formula  space group  case  theory  remark  result  lab value
CaIrSi₃(112) slab  I4mm  -  r²SCAN  -  surface formation energy 1.25 J m⁻²  -
ErTa7O19  P-6c2  -  r²SCAN  -  shear modulus 60 GPa; modulus of elasticity 163 GPa  -
Ag₃La₃Sb₄  I4̄3d  -  evGW0 from r²SCAN  -  minimum direct band gap (evGW0) 1.01 eV  -
MoN₄Sr₃  C2/c  -  r²SCAN  -  average volume per atom 18.8 A^3/atom  volume = 18.70 Å³/atom (293 K, diffraction)
Cu₁₅Ge₈S₃₂TlZn₈  P4̄  carriers: holes  HSE06 with spin-orbit coupling where it matters, averaged at 300 K, over all directions  -  average effective mass of holes with the HSE06 hybrid functional 3.51 m_e  -
cubic bismuth pyrostannate  -  -  HSE  -  average volume per atom 13.5 A^3/atom  -
LaGe  Pnma  -  r²SCAN  -  E_f -0.93 eV/atom  -
MgS₂Zn  P4̄m2  -  r²SCAN+U, scaled to measurement  -  Mn²⁺ emission energy (r2SCAN+U) 2.25 eV  -
silver thioarsenate (Ag₃AsS₄)  Pmn2₁  -  an optimally tuned hybrid (PBE-based)  -  optimally tuned αSR 25.3 %; Wannier function spread (tuning orbital) 3.21 Å²  -
AsCr₄O₃₂P₈Sn₃  Cm  -  r²SCAN+U  the magnetic order is undecided  magnetization M 0.31 μB per atom  -
HfZrCuSi4  Cmcm  (010) surface  r²SCAN  -  surface formation energy 1.82 J m⁻²  -
Hf₂S₃  C2/m  -  DFT-LDA  -  average volume per atom 18.6 A^3/atom  -
BaMg₂N₂  P3̄m1  -  r²SCAN  -  E_f -0.75 eV/atom  -
B₂Co₂La₃N₃  I4/mmm  -  r²SCAN  -  incompressibility 161 GPa  -
As₈CrGe₇Te₂₀  P1  -  HSE  -  calculated bandgap energy 0.50 eV  -
Ca122 (CaFe₂As₂)  I4/mmm  -  r²SCAN  -  calculated density 5.39 g/cc; energy relative to the most stable decomposition products 7 meV atom⁻¹; cohesion energy 4.01 eV/atom; density of states at the Fermi level 0.11 per eV per atom  -